- rhombohedral FeBiO₃: rVV10, Reuss's bound, as under hydrostatic pressure bulk modulus 103 GPa [lab value: bulk modulus 100 GPa (powder, synchrotron XRD in a diamond anvil cell at room temperature)]